| Compound | Symmetry | Case | Theory | Result | observed |
|---|---|---|---|---|---|
| AlI3Te6 | R-3c | - | r2SCAN+D4 | closest approach in energy of the top valence band to the next lower band around the VBM 0.01 eV; hole effective mass in the lightest direction 0.48 m0; mh* along the heaviest direction 1.44 m0; splitting between the top two valence bands at the VBM 0.11 eV; energy separation between the CBM and the opposite-spin conduction band edge 0.00 eV; average effective mass of the heavier carrier 0.86 m0 | - |
| CuOSeY | R-3m | - | LDA | volume per atom 16 Å³ per atom | - |
| CuNaTe4Zn3 | P6_3mc | - | HSE06+D3 | computed VBM–CBM gap 2.1 eV | - |
| Al2Ba2O8W | P4bm | - | r2SCAN | crystal density 5.27 g/cm³; decomposition energy ΔEd (compound minus competing phases) 103 meV atom⁻¹; cohesive energy (E_coh) 6.24 eV atom⁻¹ | - |
| H5KNaRh | Ama2 | - | r2SCAN | volume per atom 14 Å³ per atom | - |
| Zn3SbBr3 | R3m | - | r2SCAN+rVV10, with polar phonons by Feynman's polaron | effective mass of the large electron polaron 0.340 m0 | - |
| As2CaNi2 | I4/mmm | wavelength: 520, thickness: 10 | r2SCAN | b* value 13; CIE 1976 a,b chroma 15; planar-surface αs 46 %; luminous transmittance T_lum at a film thickness of 10 nm 33 %; width of the spectral range with hyperbolic behavior 0.00 eV | - |
| lanthanum nickel dicarbide | Cc | - | r2SCAN | net magnetic moment μ 0.0 μB/atom | - |
| Cl6Cs2LiSc | Fm-3m | - | r2SCAN+rVV10 | heat of formation -2.5 eV atom⁻¹ | - |
| tantalum(III) nitride | P-62m | - | r2SCAN | width of the transparency window above the lowest plasmon 0.35 eV; width of the spectral range with hyperbolic behavior 0.00 eV; CIE 1976 a,b chroma 3; L* value 71; colour coordinate a* 1; b* value -3 | - |
| Ca2IrRh3 | R-3m | - | r2SCAN+rVV10 | heat of formation -0.4 eV atom⁻¹ | - |
| BiO6W2 | P4/mmm | - | r2SCAN | heat of formation -1.8 eV atom⁻¹ | - |
| As2F18Na3Sb | R-3 | - | r2SCAN | crystal density 3.42 g/cm³; decomposition energy ΔEd (compound minus competing phases) 1 meV atom⁻¹; cohesive energy (E_coh) 3.77 eV atom⁻¹ | - |
| caesium sulphide | Fm-3m | - | r2SCAN+rVV10 | volume per atom 44 Å³ per atom | Cs2S (Pnma): volume = 39.93 Å³/atom (diffraction) |
| Pt3SbSr | P4mm | - | PBE | net magnetic moment μ 0.0 μB/atom | - |
| ordered Mg0.5Hg0.5PS3 | R3 | - | r2SCAN+rVV10 | volume per atom 21 Å³ per atom | - |
| sodium trifluoroberyllate | P2_1 | - | r2SCAN+rVV10 | decomposition energy ΔEd (compound minus competing phases) 26 meV atom⁻¹ | - |
| YSeF | P-6m2 | temperature: 300, bands: hse06, carriers: holes, doping: 19 | derived from HSE06 and from r2SCAN's bands fitted to HSE06's (with spin-orbit coupling) | computed band gap with SOC 2.16 eV | - |
| MgH2 | R3 | - | r2SCAN | ion-clamped dielectric constant 3.39; wavenumber of the lowest optical phonon at the Γ point 200 1/cm; highest zone-centre vibrational frequency including the LO shift 1503 1/cm; mean infrared-active phonon frequency 671 1/cm | - |
| Na2TeO4 | P2/c | - | r2SCAN | heat of formation -1.5 eV atom⁻¹ | Na2TeO4 (phase not stated): formation enthalpy = -1270.7 kJ/mol, or -1.8814 eV/atom (298 K) |
| ordered GaSn0.5Si0.5S3 | P1 | - | r2SCAN+rVV10 | shear modulus 17 GPa; Young's modulus 43 GPa | - |
| full-Heusler GeRu2Ti | - | - | PBE | crystal density 9.53 g/cm³; decomposition energy ΔEd (compound minus competing phases) -166 meV atom⁻¹; cohesive energy (E_coh) 6.31 eV atom⁻¹; Fermi-level density of states 0.03 per eV per atom | - |
| Sr2BiSbO6 | P21/c | - | r2SCAN | net magnetic moment μ 0.0 μB/atom | - |
| AlMg4NaP4 | P-3m1 | gap: HSE06, wavelength: 589, thickness: 500 | r2SCAN with independent particles and HSE06's gap | spread of the absorption onset energy E_onset between polarisations 0.05 eV; abs. coeff. (589 nm) 0.30 per μm; photovoltaic efficiency limit for an absorber thickness of 500 nm 11.7 %; high-frequency dielectric constant ε∞ in the independent-particle approximation 7.43 | - |